With optB88-vdW, we obtain for Hf1 Pt1 Se4 (space group No. 10) (biaxially strained by +1.5% in the (100) plane) a theoretical Eg of 0.00 eV. With DFT-r2SCAN, we obtain for defect chalcopyrite ZnGa2Se4 (space group I-4) a theoretical Eg of 2.04 eV. As measured, it has a band gap of 2.2 eV (defect chalcopyrite, 298 K, approximate). Calculations on B2 ZrRu (space group Pm-3m) (at 6 GPa) with DFT-PBEsol yield a theoretical Eg of 0.00 eV. With GW (G₀W₀@PBEsol), we obtain for Ge3 Si5 (space group No. 35) ([010] axis strained uniaxially by +1.6%) a theoretical Eg of 0.74 eV. With GW (G₀W₀@PBE), we obtain for r-BN (space group R3m) a theoretical Eg of 5.66 eV. In the lab, it shows an optical gap of 5.95 eV (3-layer polytype, 8 K, micro-photoluminescence). With PBE0@PBE, we obtain for Mg1 O3 Zn2 (space group No. 8) a theoretical Eg of 3.88 eV. In experiments on Mg1 O3 Zn2 (alloy, P63mc), the band gap is 3.99 eV (film, optical transmission). With DFT-PBE, we obtain for RuIr (space group P-6m2) (-1% biaxial strain in the (10-10) plane) a theoretical Eg of 0.00 eV. With HSE06@PBE, we obtain for Ge1 Hf1 N4 O2 Si2 (space group No. 1) a theoretical Eg of 5.11 eV. With PBE0@PBE, we obtain for K2MgH4 (space group I4/mmm) (+2.4% biaxial strain in the (001) plane) a theoretical Eg of 5.19 eV. With PBE+D3, we obtain for Al1 As1 In1 Sb1 (space group No. 160) (lattice fixed to that of GaAlAsSb) a theoretical Eg of 0.00 eV. With PBE0, we obtain for C2 Ga1 V1 (space group No. 186) a theoretical Eg of 1.65 eV. With DFT-PBE, we obtain for Ag2TaNbO6 (space group P4/m) a theoretical Eg of 1.36 eV. With DFT-HSE06, we obtain for Ge1 Ti1 (space group No. 216) a theoretical Eg of 0.64 eV. With rSCAN, we obtain for Ge1 Sn2 Te3 (space group No. 164) a theoretical Eg of 0.22 eV. With HSE06@PBE, we obtain for Al1 Ga2 In1 O6 (space group No. 146) a theoretical Eg of 3.94 eV. With HSE06+D3(BJ)-ATM, we obtain for Ga1 In1 O3 (space group No. 155) a theoretical Eg of 3.37 eV. Experiment gives Ga1 In1 O3 (β-Ga2O3 type, C2/m) a band gap of 3.3 eV (approximate). Calculations on N1 Nb1 Ta1 (space group No. 156) ([0001] axis strained uniaxially by +1%) with PW91 yield a theoretical Eg of 0.00 eV. Calculations on ScAlN2 (space group P3m1) (at 16 GPa) with DFT-PBEsol yield a theoretical Eg of 1.58 eV. Calculations on Sc4Te2Se (space group R-3m) (-3% biaxial strain in the (0001) plane) with DFT-PBE yield a theoretical Eg of 0.00 eV. Calculations on KGe3P3 (space group Pmc21) with DFT-r2SCAN yield a theoretical Eg of 1.22 eV. With vdW-DF-cx, we obtain for tetragonal SnO (remark: doubtful: the gap is so narrow that the bands may be crossed or inverted) a theoretical Eg of 0.03 eV. In experiments on SnO (P4/nmm), the band gap is 0.7 eV. With DFT-PBE, we obtain for Cu1 Ni2 S4 (space group No. 227) a theoretical Eg of 0.00 eV. With DFT-PBEsol, we obtain for Ag1 Co4 Fe2 Si1 (space group No. 166) a theoretical Eg of 0.00 eV. With GFN1-xTB (tight binding), we obtain for C3 Si1 (space group No. 44) ([100] axis strained uniaxially by +1%) a theoretical Eg of 0.94 eV.